Rb₄Ag₂As₂SeS₇ (space group P1), middle impurity pair
functional: r2SCAN+D3(BJ)
calculated largest energy gap near the Fermi level: 1.737 eV
calculated gap between the highest occupied and lowest unoccupied levels: 1.737 eV

SrHgO₂ (space group R3̄m)
functional: MS1
calculated largest energy gap near the Fermi level: 2.822 eV
calculated gap between the highest occupied and lowest unoccupied levels: 2.822 eV

Zn₃Mo₂O₉ (space group P2₁/m)
functional: N12
calculated largest energy gap near the Fermi level: 3.354 eV
calculated gap between the highest occupied and lowest unoccupied levels: 3.354 eV

Sr3Ga3N5 (space group P-1)
functional: BEEF-vdW
calculated largest energy gap near the Fermi level: 1.585 eV
calculated gap between the highest occupied and lowest unoccupied levels: 1.585 eV

NaAg₃S₂ (space group Fd3̄m), neutral silver on the sodium site (Ag_Na), 24-atom supercell
functional: DFT-r2SCAN
calculated largest energy gap near the Fermi level: 0.766 eV
calculated gap between the highest occupied and lowest unoccupied levels: 0.766 eV

WSTe (space group Cm)
functional: rev-vdW-DF2
calculated largest energy gap near the Fermi level: 0.481 eV
calculated gap between the highest occupied and lowest unoccupied levels: 0.481 eV

In₅Ga₂P₄As₃ (space group Cm), tin-on-indium substitution (Sn_In) (site 5 of 5), 1 of 10 replaced
functional: DFT-HSE06
calculated largest energy gap near the Fermi level: 0.802 eV
calculated gap between the highest occupied and lowest unoccupied levels: 0.000 eV

HfZrSn₂Se₈ (space group P3m1), lead-on-tin substitution (Pb_Sn) (site 1 of 2), 1 of 6 replaced
functional: DD-r2SCANH
calculated largest energy gap near the Fermi level: 0.997 eV
calculated gap between the highest occupied and lowest unoccupied levels: 0.997 eV

orthorhombic BeSiN2 (space group Pna21), Cl substituting for N (site 1 of 2), 6.25% Cl
functional: DFT-PBEsol
calculated largest energy gap near the Fermi level: 2.458 eV
calculated gap between the highest occupied and lowest unoccupied levels: 1.542 eV

chalcopyrite magnesium germanium diphosphide
functional: r2SCAN+D3(BJ)
calculated largest energy gap near the Fermi level: 1.684 eV
calculated gap between the highest occupied and lowest unoccupied levels: 1.684 eV
measured: MgGeP2 (sphalerite, F-43m): band gap = 2.0 eV

Sn₃GeSi₂ (space group I4̄m2)
functional: HISS
remark: doubtful: the k-mesh, or the interpolation on it, may be too coarse
calculated largest energy gap near the Fermi level: 1.197 eV
calculated gap between the highest occupied and lowest unoccupied levels: 1.197 eV

CdI2-type nickel(IV) oxide, cadmium-on-nickel substitution (Cd_Ni), x_Cd = 16.7%
functional: GW (G0W0@r2SCAN)
calculated largest energy gap near the Fermi level: 0.760 eV
calculated gap between the highest occupied and lowest unoccupied levels: 0.760 eV

AgGaSSe (space group I2₁2₁2₁)
functional: DFT-HSE06
calculated largest energy gap near the Fermi level: 1.833 eV
calculated gap between the highest occupied and lowest unoccupied levels: 1.833 eV
measured: AgGaSSe (alloy, I-42d): band gap = 2.33 eV (nanostructure, UV-vis absorption edge extrapolation)

Cd₅ZnSe₄Te₂ (space group Cm), neutral vacancy on the tellurium sublattice (V_Te) (next to 2 Cd and 2 Zn), 36-atom supercell
functional: DFT-HSE06
calculated largest energy gap near the Fermi level: 1.441 eV
calculated gap between the highest occupied and lowest unoccupied levels: 1.441 eV

chalcopyrite CdGeAs2 (space group I-42d), Ru substituting for Ge, 25% Ru
functional: DFT-HSE06
calculated largest energy gap near the Fermi level: 0.526 eV
calculated gap between the highest occupied and lowest unoccupied levels: 0.526 eV
measured: undoped CdGeAs2 (I-42d): band gap = 0.54 eV (298 K)

LiBa2AlS4 (space group P21/m), Br substituting for S (site 1 of 3), 1 in 16
functional: DFT-HSE06
calculated largest energy gap near the Fermi level: 3.199 eV
calculated gap between the highest occupied and lowest unoccupied levels: 0.000 eV

HgGa₄Sb₄Se (space group R3m), zinc-on-gallium substitution (Zn_Ga) (site 4 of 4), 1 of 16 replaced
functional: DFT-HSE06
calculated largest energy gap near the Fermi level: 0.384 eV
calculated gap between the highest occupied and lowest unoccupied levels: 0.000 eV

Cd5ZnTe6 (space group Pm), P substituting for Te (site 5 of 6), 1 in 12
functional: DFT-HSE06
calculated largest energy gap near the Fermi level: 1.519 eV
calculated gap between the highest occupied and lowest unoccupied levels: 0.000 eV

Ba3V2O8 (space group R-3m), Pt substituting for V, 1 in 4
functional: PBE0-1/3
calculated largest energy gap near the Fermi level: 3.725 eV
calculated gap between the highest occupied and lowest unoccupied levels: 3.725 eV
total spin magnetic moment of the cell: 1 μ_B
maximum spin magnetic moment on a single atom: 0.359 μ_B
measured: undoped Ba3V2O8 (R-3m): band gap = 3.8 eV (powder, diffuse reflectance)

In₃GaAl₃P₇ (space group Imm2), neutral vacancy on the indium sublattice (V_In) (site 3 of 3), 28-atom supercell
functional: DFT-HSE06
calculated largest energy gap near the Fermi level: 1.357 eV
calculated gap between the highest occupied and lowest unoccupied levels: 0.000 eV

Hf₃S₄SeTe (space group Cm)
functional: HSE06+D3(BJ)
calculated largest energy gap near the Fermi level: 0.543 eV
calculated gap between the highest occupied and lowest unoccupied levels: 0.543 eV

Ti₃SiO₈ (space group P2/m)
functional: LC-ωPBE
calculated largest energy gap near the Fermi level: 8.560 eV
calculated gap between the highest occupied and lowest unoccupied levels: 8.560 eV

ordered Cd₀.₂Zn₀.₈S (space group Cm)
functional: GW (G0W0@PBEsol)
calculated largest energy gap near the Fermi level: 2.594 eV
calculated gap between the highest occupied and lowest unoccupied levels: 2.594 eV
measured: Cd0.2Zn0.8S (alloy, F-43m): band gap = 3.25 eV (film, 190 nm, optical absorption)

tetragonal dizinc titanate, silicon-on-zinc substitution (Si_Zn) (6-fold site), 1 of 8 replaced
functional: DFT-HSE06
calculated largest energy gap near the Fermi level: 2.034 eV
calculated gap between the highest occupied and lowest unoccupied levels: 1.299 eV
total spin magnetic moment of the cell: 2 μ_B
maximum spin magnetic moment on a single atom: 0.864 μ_B
measured: undoped Zn2TiO4 (cubic inverse spinel, Fd-3m): optical gap = 3.44 eV (direct Tauc plot, phase assigned within multiphase powder, diffuse reflectance Tauc plot)

Mg₃Cd₂Zn₃Se₈ (space group Pm), mercury-on-zinc substitution (Hg_Zn) (site 2 of 3), 1 of 6 replaced
functional: GW (G0W0@r2SCAN)
calculated largest energy gap near the Fermi level: 2.313 eV
calculated gap between the highest occupied and lowest unoccupied levels: 2.313 eV

AgAlSe₂ (silver aluminium diselenide) (space group P4̄m2)
functional: DFT-HSE06
calculated largest energy gap near the Fermi level: 1.799 eV
calculated gap between the highest occupied and lowest unoccupied levels: 1.799 eV
measured: AgAlSe2 (chalcopyrite, I-42d): band gap = 2.55 eV

Rb₃WO₃F₃ (space group R3), phosphorus-on-oxygen substitution (P_O), 1 of 9 replaced
functional: DFT-r2SCAN
calculated largest energy gap near the Fermi level: 1.308 eV
calculated gap between the highest occupied and lowest unoccupied levels: 0.813 eV

CdAlAsSe (space group R3m), Sn substituting for Al, 1 in 7
functional: DFT-HSE06
calculated largest energy gap near the Fermi level: 1.468 eV
calculated gap between the highest occupied and lowest unoccupied levels: 0.000 eV

B₆P₅Sb (space group Cm), germanium-on-phosphorus substitution (Ge_P) (site 4 of 5), 1 of 10 replaced
functional: DFT-HSE06
calculated largest energy gap near the Fermi level: 0.798 eV
calculated gap between the highest occupied and lowest unoccupied levels: 0.000 eV

Hf2SSe3 (space group P2/m), P substituting for S, 1 in 4
functional: r2SCAN+D3(BJ)-ATM
calculated largest energy gap near the Fermi level: 0.668 eV
calculated gap between the highest occupied and lowest unoccupied levels: 0.000 eV
measured: undoped Hf2SSe3 (alloy, P-3m1): band gap = 1.35 eV (300 K, optical absorption edge)

InGa6P7 (space group P1), neutral In interstitial, 28-atom cell
functional: PBEsol+D3
calculated largest energy gap near the Fermi level: 0.363 eV
calculated gap between the highest occupied and lowest unoccupied levels: 0.000 eV

Zr3GeO8 (space group I-42m), Sr substituting for Zr (8-fold site), 1 in 6
functional: DFT-HSE06
calculated largest energy gap near the Fermi level: 4.356 eV
calculated gap between the highest occupied and lowest unoccupied levels: 0.659 eV
total spin magnetic moment of the cell: 2 μ_B
maximum spin magnetic moment on a single atom: 0.376 μ_B